| formula | space group | method | calculated Eg [eV] | experiment |
|---|---|---|---|---|
| delafossite CuTaN2 | R-3m | r2SCAN | 0.8 | optical gap = 1.5 eV (powder, diffuse reflectance) |